AM05 predicts that GaCoFe2 in F-43m, no. 216 has an a-axis lattice constant of 5.632 angstrom.
optB86b-vdW gives samarium aluminate in Pnma, no. 62 an a-axis lattice constant of 5.310 angstrom, a b-axis lattice constant of 7.493 angstrom and a c-axis lattice parameter of 5.297 angstrom. In the lab, it shows a = 5.29, b = 7.474, c = 5.291 Å (diffraction, on the paper's own axes).